First-principles data

Formula; Space group; Case; Method; Remark; Result; experimental value
Ba2RuInO6; Fm-3m; N substituting for O, 1 in 18; r2SCAN+D3(BJ); not the ground state; "total magnetic moment per cell 6 Bohr magnetons; maximum local spin moment 1.737 Bohr magnetons"; -
CaCuO₂; Cmmm, No. 65; (110) slab, t_film = 18.9 Å; optB86b-vdW; -; N(E) within ~0.2 eV of EF 0.489 states/eV per atom; -
AuAg2In; I-4m2; (100) surface, 4.2 Å film; WC; -; work function Φ 4.33 eV; -
NaLiInGaS₄; C2, No. 5; -; r2SCAN; -; calculated bandgap energy 3.07 eV; -
AgInHfS₄; Imma, No. 74; Cd-for-In substitution, 1 out of 4; HSE06; -; "calculated maximum bandgap in the neighbourhood of the Fermi energy 1.585 eV; calculated HOMO-LUMO energy gap ΔEHL 0.000 eV"; -
YMnPdSi2; -; (100) film, about 8 Å thick, with Re for the outermost Mn; LDA; -; net spin moment 0.06 μB per atom; -
ordered Zr₀.₂₅Ti₀.₇₅Pd₃; P4/mmm, No. 123; neutral vacancy on the Pd sublattice (site 3 of 5), relative to the pure elements, supercell of 32 atoms; MACE-MPA-0 (machine-learned potential); -; energy of formation 2.22 eV; -
AgCu5P; P4/mmm; O substituting for P, 1 in 4; PBEsol; -; substitution energy 0.48 eV; -
Cd₄GeSiO₈; P2/m, No. 10; neutral Ge interstitial, 28-atom supercell; RS-DDH; -; "calculated maximum bandgap in the neighbourhood of the Fermi energy 1.452 eV; calculated HOMO-LUMO energy gap ΔEHL 0.722 eV"; -
ScZr2In3; Cmmm; (100) surface, 8.8 Å film; vdW-DF-cx; doubtful: it includes the strain energy of another functional's geometry; specific surface energy 1.42 J/m2; -
RbICl; P-1, No. 2; Cs-for-Rb substitution, 1 out of 10; HSE06; -; substitution energy -0.08 eV; -
CdHg₃SSe₃; Amm2, No. 38; -; HSE06; -; calculated bandgap energy 0.28 eV; -
TiMo3; Fm-3m; -; revTPSS; doubtful: it includes the strain energy of another functional's geometry; mixing enthalpy (reference states: Mo and Ti, both in space group Im-3m) -143.4 meV per atom; -
MnMoP₂; P6₃/mmc, No. 194; neutral Mn on the P site, 32-atom supercell; r2SCAN; -; "N(E) within ~0.4 eV of EF 0.504 states/eV per atom; spin polarization around the Fermi energy -24.26 %"; -
Y₂PtAg; P4/mmm, No. 123; neutral Y on the Pt site, 32-atom supercell; HSE06; -; N(E) within ~0.4 eV of EF 0.557 states/eV per atom; -
Cs₂MoOCl₅; I4mm, No. 107; (100) slab, t_film = 10.7 Å; r2SCAN; -; CBM depth below vacuum 4.58 eV; -
AgInSe₂; Fdd2, No. 43; -; HSE06; -; average volume per atom 28.2 Å3/atom; AgInSe2 (I-42d): volume = 27.00 Å³/atom (diffraction)
Ti₂Ni₂GeSi; Pmc2₁, No. 26; (010) slab, t_film = 7.0 Å; HISS; -; work function Φ 4.05 eV; -
FePt5Zn4; P4/mmm; (101) surface, 11.1 Å film; HSE12; doubtful: it includes the strain energy of another functional's geometry; specific surface energy 1.86 J/m2; -
FeCoSi; P-62m, No. 189; neutral vacancy on the Fe sublattice, relative to the pure elements, supercell of 27 atoms; r2SCAN; -; energy of formation 1.48 eV; -
PuZnGa; Imma, No. 74; -; PBEsol; -; "crystal density 11.66 g/cc; mean NN distance 2.775 Å; a-axis length 5.167 Å; cell parameter along the b axis 5.522 Å; lattice parameter c 7.571 Å; avg. distance from Zn to its 6 NNs 2.645 Å"; -
tetragonal PbTiO₃; -; As-for-O substitution (1-fold site), 1 out of 18; OFR2; -; "total magnetic moment per cell 1 Bohr magnetons; maximum local spin moment 0.255 Bohr magnetons"; -
Sc₃AuO; I4/mcm, No. 140; neutral vacancy on the Au sublattice, 30-atom supercell; r2SCAN; -; N(E) within ~0.4 eV of EF 0.498 states/eV per atom; -
Sc₂RuZn₂; I4/mmm, No. 139; (110) slab, t_film = 9.1 Å; r2SCAN; -; specific surface energy 1.47 J/m2; -
Fe₄Al₃B₂; P4/mmm, No. 123; Sn-for-Al substitution (next to 2 Al, 4 B and 8 Fe), 1 out of 12; r2SCAN; -; "a-axis length 8.077 Å; lattice parameter c 2.778 Å; average distance from the dopant site to its 14 nearest neighbors 2.514 Å; lattice volume change on a per-atom basis 1.950 %"; -
TaW3Se5Te3; P3m1; neutral Se vacancy (site 2 of 5), 48-atom cell; rev-vdW-DF2; doubtful: the cells may differ in a second way, such as a distortion that only some of them made, so their differences needn't come from the stated change; N(E) within ~0.4 eV of EF 0.309 states/eV per atom; -
SrAg₂Al₂; Cmme, No. 67; Ge-for-Al substitution (4-fold site), 1 out of 12; PBEsol; -; N(E) within ~0.4 eV of EF 0.476 states/eV per atom; -
CdHg₃SeTe₃; Amm2, No. 38; In-for-Hg substitution (next to 1 Se and 3 Te), 1 out of 12; vdW-DF2; doubtful: it includes the strain energy of another functional's geometry; substitution energy -0.52 eV; -
1T-HfS2; P-3m1; -; rVV10; -; "a-axis length 3.668 Å; lattice parameter c 5.853 Å"; a = 3.635, c = 5.856 Å
MgCd₂Zn₃Te₆; Cm, No. 8; neutral vacancy on the Zn sublattice (site 3 of 3), 36-atom supercell; EV93; -; "calculated maximum bandgap in the neighbourhood of the Fermi energy 1.617 eV; calculated HOMO-LUMO energy gap ΔEHL 0.000 eV"; -
SrPd₄Si₂; P4₂/mnm, No. 136; (001) slab, t_film = 7.5 Å; r2SCAN; -; work function Φ 3.52 eV; -
SrCa₂Zn₂; -; (100)-cut slab, slab thickness of about 9 Å, indexed in the ordered cell, Ca atoms nearest the surface replaced with Ba; optB88-vdW; doubtful; N(E) within ~0.2 eV of EF 1.002 states/eV per atom; -